First-principles data

Y3InN2 (P6_3/mmc, #194); r²SCAN (remark: metallic, and in good metals electrons carry most of the heat); PBEsol Wiedemann-Franz electronic thermal conductivity κ_el at room temperature: 27 W/(m·K); ratio of bulk modulus to shear modulus: 1.53; speed of sound (longitudinal): 5.79 km/s; S-wave velocity V_S: 3.42 km/s; average speed of sound: 3.79 km/s; Debye temperature: 424 K; minimum lattice thermal conductivity: 0.99 W/(m·K)
Ca2PtGe3 (P6/mmm); r²SCAN (remark: metallic, and in good metals electrons carry most of the heat); κ_el at room temperature from the Wiedemann–Franz relation: 22 W/(m·K); ratio of bulk modulus to shear modulus: 1.56; speed of sound (longitudinal): 4.58 km/s; S-wave velocity V_S: 2.69 km/s; average speed of sound: 2.98 km/s; Debye temperature: 318 K; minimum lattice thermal conductivity: 0.71 W/(m·K); vs lab value: Debye temperature 305 K (calorimetric, specific heat)
Y3Pd5 (Cmcm, #63); r²SCAN (remark: metallic, and in good metals electrons carry most of the heat); κ_el at room temperature from the Wiedemann–Franz relation: 34 W/(m·K); ratio of bulk modulus to shear modulus: 4.15; speed of sound (longitudinal): 4.10 km/s; S-wave velocity V_S: 1.75 km/s; average speed of sound: 1.98 km/s; Debye temperature: 218 K; minimum lattice thermal conductivity: 0.58 W/(m·K)
Cu3TiSe4 (P-43m, #215); r²SCAN (remark: metallic, and in good metals electrons carry most of the heat); κ_el at room temperature from the Wiedemann–Franz relation: 5.0 W/(m·K); ratio of bulk modulus to shear modulus: 2.10; speed of sound (longitudinal): 3.17 km/s; S-wave velocity V_S: 1.71 km/s; average speed of sound: 1.91 km/s; Debye temperature: 202 K; minimum lattice thermal conductivity: 0.46 W/(m·K)
SrPd (Cmcm, #63); r²SCAN (remark: metallic, and in good metals electrons carry most of the heat); κ_el at room temperature from the Wiedemann–Franz relation: 27 W/(m·K); ratio of bulk modulus to shear modulus: 2.06; speed of sound (longitudinal): 3.44 km/s; S-wave velocity V_S: 1.87 km/s; average speed of sound: 2.09 km/s; Debye temperature: 207 K; minimum lattice thermal conductivity: 0.44 W/(m·K)
SrCaAgAu (Amm2, #38); r²SCAN (remark: metallic, and in good metals electrons carry most of the heat); κ_el at room temperature from the Wiedemann–Franz relation: 43 W/(m·K); ratio of bulk modulus to shear modulus: 2.28; speed of sound (longitudinal): 3.16 km/s; S-wave velocity V_S: 1.67 km/s; average speed of sound: 1.86 km/s; Debye temperature: 182 K; minimum lattice thermal conductivity: 0.39 W/(m·K)
ZrPd2Cu (I4/mmm); r²SCAN (remark: metallic, and in good metals electrons carry most of the heat); κ_el at room temperature from the Wiedemann–Franz relation: 66 W/(m·K); ratio of bulk modulus to shear modulus: 2.71; speed of sound (longitudinal): 5.10 km/s; S-wave velocity V_S: 2.53 km/s; average speed of sound: 2.84 km/s; Debye temperature: 340 K; minimum lattice thermal conductivity: 0.91 W/(m·K)
ZrAuZnSn (Pmmm); r²SCAN (remark: metallic, and in good metals electrons carry most of the heat); κ_el at room temperature from the Wiedemann–Franz relation: 33 W/(m·K); ratio of bulk modulus to shear modulus: 2.25; speed of sound (longitudinal): 4.24 km/s; S-wave velocity V_S: 2.24 km/s; average speed of sound: 2.50 km/s; Debye temperature: 280 K; minimum lattice thermal conductivity: 0.68 W/(m·K)
ZrCu4Si2 (P4_2/mnm, #136); r²SCAN (remark: metallic, and in good metals electrons carry most of the heat); κ_el at room temperature from the Wiedemann–Franz relation: 34 W/(m·K); ratio of bulk modulus to shear modulus: 2.22; speed of sound (longitudinal): 5.96 km/s; S-wave velocity V_S: 3.16 km/s; average speed of sound: 3.53 km/s; Debye temperature: 443 K; minimum lattice thermal conductivity: 1.2 W/(m·K)
Ti4ZnAlN2 (P-6m2, #187); r²SCAN (remark: metallic, and in good metals electrons carry most of the heat); κ_el at room temperature from the Wiedemann–Franz relation: 17 W/(m·K); ratio of bulk modulus to shear modulus: 1.38; speed of sound (longitudinal): 7.99 km/s; S-wave velocity V_S: 4.86 km/s; average speed of sound: 5.36 km/s; Debye temperature: 679 K; minimum lattice thermal conductivity: 1.8 W/(m·K)
CrB-type ScGa; r²SCAN (remark: metallic, and in good metals electrons carry most of the heat); κ_el at room temperature from the Wiedemann–Franz relation: 21 W/(m·K); ratio of bulk modulus to shear modulus: 1.60; speed of sound (longitudinal): 5.64 km/s; S-wave velocity V_S: 3.30 km/s; average speed of sound: 3.66 km/s; Debye temperature: 402 K; minimum lattice thermal conductivity: 0.93 W/(m·K)
Hf3Pd (P4/mmm, #123); r²SCAN (remark: metallic, and in good metals electrons carry most of the heat); κ_el at room temperature from the Wiedemann–Franz relation: 16 W/(m·K); ratio of bulk modulus to shear modulus: 2.52; speed of sound (longitudinal): 3.84 km/s; S-wave velocity V_S: 1.95 km/s; average speed of sound: 2.19 km/s; Debye temperature: 240 K; minimum lattice thermal conductivity: 0.59 W/(m·K)
PdGa2 (Fm-3m, #225); r²SCAN (remark: metallic, and in good metals electrons carry most of the heat); κ_el at room temperature from the Wiedemann–Franz relation: 57 W/(m·K); ratio of bulk modulus to shear modulus: 5.75; speed of sound (longitudinal): 4.17 km/s; S-wave velocity V_S: 1.57 km/s; average speed of sound: 1.78 km/s; Debye temperature: 205 K; minimum lattice thermal conductivity: 0.61 W/(m·K)
MoNiP (P-62m); r²SCAN (remark: metallic, and in good metals electrons carry most of the heat); κ_el at room temperature from the Wiedemann–Franz relation: 7.7 W/(m·K); ratio of bulk modulus to shear modulus: 2.55; speed of sound (longitudinal): 6.79 km/s; S-wave velocity V_S: 3.45 km/s; average speed of sound: 3.87 km/s; Debye temperature: 501 K; minimum lattice thermal conductivity: 1.4 W/(m·K)
CaRuZn (Imma); r²SCAN (remark: metallic, and in good metals electrons carry most of the heat); κ_el at room temperature from the Wiedemann–Franz relation: 21 W/(m·K); ratio of bulk modulus to shear modulus: 2.21; speed of sound (longitudinal): 5.04 km/s; S-wave velocity V_S: 2.68 km/s; average speed of sound: 2.99 km/s; Debye temperature: 340 K; minimum lattice thermal conductivity: 0.84 W/(m·K)
LaNiSi (I4_1md, #109); r²SCAN (remark: metallic, and in good metals electrons carry most of the heat); κ_el at room temperature from the Wiedemann–Franz relation: 6.4 W/(m·K); ratio of bulk modulus to shear modulus: 2.82; speed of sound (longitudinal): 4.82 km/s; S-wave velocity V_S: 2.37 km/s; average speed of sound: 2.66 km/s; Debye temperature: 289 K; minimum lattice thermal conductivity: 0.71 W/(m·K); vs lab value: Debye temperature 230 K (polycrystal, calorimetric, T³ term of the low-temperature heat capacity)
Sc2N (I4_1/amd, #141); r²SCAN (remark: metallic, and in good metals electrons carry most of the heat); κ_el at room temperature from the Wiedemann–Franz relation: 7.5 W/(m·K); ratio of bulk modulus to shear modulus: 1.41; speed of sound (longitudinal): 8.06 km/s; S-wave velocity V_S: 4.87 km/s; average speed of sound: 5.38 km/s; Debye temperature: 636 K; minimum lattice thermal conductivity: 1.6 W/(m·K)
SmIrIn2 (Cmcm, #63); r²SCAN (remark: metallic, and in good metals electrons carry most of the heat); κ_el at room temperature from the Wiedemann–Franz relation: 21 W/(m·K); ratio of bulk modulus to shear modulus: 2.98; speed of sound (longitudinal): 3.69 km/s; S-wave velocity V_S: 1.78 km/s; average speed of sound: 2.00 km/s; Debye temperature: 211 K; minimum lattice thermal conductivity: 0.51 W/(m·K)
ThGeSe (I4/mmm, #139); r²SCAN (remark: metallic, and in good metals electrons carry most of the heat); PBEsol+SOC carrier thermal conductivity LσT at room temperature: 21 W/(m·K); ratio of bulk modulus to shear modulus: 1.67; speed of sound (longitudinal): 4.40 km/s; S-wave velocity V_S: 2.54 km/s; average speed of sound: 2.82 km/s; Debye temperature: 290 K; minimum lattice thermal conductivity: 0.63 W/(m·K)
ScRuRhIn (Pmmm); r²SCAN (remark: metallic, and in good metals electrons carry most of the heat); κ_el at room temperature from the Wiedemann–Franz relation: 86 W/(m·K); ratio of bulk modulus to shear modulus: 2.24; speed of sound (longitudinal): 5.37 km/s; S-wave velocity V_S: 2.84 km/s; average speed of sound: 3.17 km/s; Debye temperature: 373 K; minimum lattice thermal conductivity: 0.96 W/(m·K)
IrCu (P4/nmm, #129); r²SCAN (remark: metallic, and in good metals electrons carry most of the heat); κ_el at room temperature from the Wiedemann–Franz relation: 49 W/(m·K); ratio of bulk modulus to shear modulus: 2.14; speed of sound (longitudinal): 4.87 km/s; S-wave velocity V_S: 2.61 km/s; average speed of sound: 2.92 km/s; Debye temperature: 370 K; minimum lattice thermal conductivity: 1.0 W/(m·K)
Sc3CuGa5 (P-62m); r²SCAN (remark: metallic, and in good metals electrons carry most of the heat); κ_el at room temperature from the Wiedemann–Franz relation: 17 W/(m·K); ratio of bulk modulus to shear modulus: 1.77; speed of sound (longitudinal): 5.32 km/s; S-wave velocity V_S: 3.02 km/s; average speed of sound: 3.36 km/s; Debye temperature: 389 K; minimum lattice thermal conductivity: 0.96 W/(m·K)
BaCuAg (P-6m2, #187); r²SCAN (remark: metallic, and in good metals electrons carry most of the heat); κ_el at room temperature from the Wiedemann–Franz relation: 51 W/(m·K); ratio of bulk modulus to shear modulus: 2.24; speed of sound (longitudinal): 3.20 km/s; S-wave velocity V_S: 1.69 km/s; average speed of sound: 1.89 km/s; Debye temperature: 187 K; minimum lattice thermal conductivity: 0.40 W/(m·K)
Ca2Rh3Sb (R-3m, #166); r²SCAN (remark: metallic, and in good metals electrons carry most of the heat); κ_el at room temperature from the Wiedemann–Franz relation: 21 W/(m·K); ratio of bulk modulus to shear modulus: 2.37; speed of sound (longitudinal): 4.99 km/s; S-wave velocity V_S: 2.59 km/s; average speed of sound: 2.90 km/s; Debye temperature: 324 K; minimum lattice thermal conductivity: 0.79 W/(m·K)
Ti3B4 (Immm, #71); r²SCAN (remark: metallic, and in good metals electrons carry most of the heat); κ_el at room temperature from the Wiedemann–Franz relation: 56 W/(m·K); ratio of bulk modulus to shear modulus: 1.03; speed of sound (longitudinal): 10.8 km/s; S-wave velocity V_S: 7.03 km/s; average speed of sound: 7.71 km/s; Debye temperature: 1077 K; minimum lattice thermal conductivity: 3.0 W/(m·K)
YHf2N3 (P-3m1, #164); r²SCAN (remark: metallic, and in good metals electrons carry most of the heat); κ_el at room temperature from the Wiedemann–Franz relation: 48 W/(m·K); ratio of bulk modulus to shear modulus: 1.42; speed of sound (longitudinal): 6.55 km/s; S-wave velocity V_S: 3.95 km/s; average speed of sound: 4.37 km/s; Debye temperature: 561 K; minimum lattice thermal conductivity: 1.5 W/(m·K)
Sc2CoAl4Si2 (I4/mmm, #139); r²SCAN (remark: metallic, and in good metals electrons carry most of the heat); κ_el at room temperature from the Wiedemann–Franz relation: 36 W/(m·K); ratio of bulk modulus to shear modulus: 1.50; speed of sound (longitudinal): 7.67 km/s; S-wave velocity V_S: 4.56 km/s; average speed of sound: 5.05 km/s; Debye temperature: 591 K; minimum lattice thermal conductivity: 1.4 W/(m·K)
eta′-Cu6Sn5; r²SCAN (remark: metallic, and in good metals electrons carry most of the heat); PBEsol Wiedemann-Franz electronic thermal conductivity κ_el at room temperature: 65 W/(m·K); ratio of bulk modulus to shear modulus: 2.21; speed of sound (longitudinal): 4.25 km/s; S-wave velocity V_S: 2.26 km/s; average speed of sound: 2.52 km/s; Debye temperature: 288 K; minimum lattice thermal conductivity: 0.72 W/(m·K)
Hf2ZrC3 (P-3m1, #164); r²SCAN (remark: metallic, and in good metals electrons carry most of the heat); κ_el at room temperature from the Wiedemann–Franz relation: 51 W/(m·K); ratio of bulk modulus to shear modulus: 1.29; speed of sound (longitudinal): 6.80 km/s; S-wave velocity V_S: 4.20 km/s; average speed of sound: 4.64 km/s; Debye temperature: 592 K; minimum lattice thermal conductivity: 1.6 W/(m·K)
Cu3Ag (Pmmm, #47); r²SCAN (remark: metallic, and in good metals electrons carry most of the heat); κ_el at room temperature from the Wiedemann–Franz relation: 320 W/(m·K); ratio of bulk modulus to shear modulus: 3.64; speed of sound (longitudinal): 4.49 km/s; S-wave velocity V_S: 2.01 km/s; average speed of sound: 2.27 km/s; Debye temperature: 288 K; minimum lattice thermal conductivity: 0.86 W/(m·K)
Sc6In2O (Fm-3m, #225); r²SCAN (remark: metallic, and in good metals electrons carry most of the heat); κ_el at room temperature from the Wiedemann–Franz relation: 11 W/(m·K); ratio of bulk modulus to shear modulus: 1.90; speed of sound (longitudinal): 5.43 km/s; S-wave velocity V_S: 3.02 km/s; average speed of sound: 3.37 km/s; Debye temperature: 368 K; minimum lattice thermal conductivity: 0.86 W/(m·K)
TaIrGa (P-62m, #189); r²SCAN (remark: metallic, and in good metals electrons carry most of the heat); κ_el at room temperature from the Wiedemann–Franz relation: 11 W/(m·K); ratio of bulk modulus to shear modulus: 2.20; speed of sound (longitudinal): 4.95 km/s; S-wave velocity V_S: 2.63 km/s; average speed of sound: 2.94 km/s; Debye temperature: 352 K; minimum lattice thermal conductivity: 0.92 W/(m·K)